Calculated properties

Within PET-OMAD-S (machine-learned potential), Cd2Hg2ZnS5 (space group R3m, No. 160) is found to have a Hill shear modulus of 17.41 GPa, a Hill-averaged Young's modulus of 47.71 GPa, a C11 of 87.34 GPa, a C12 of 47.46 GPa, a C13 of 44.65 GPa and a C33 of 104.9 GPa.
In the lab, ScP (Fm-3m) shows a volume of 18.74 Å³/atom (diffraction). B1 ScP was studied in BLYP, where its volume per atom equals 19.6 Å³ per atom.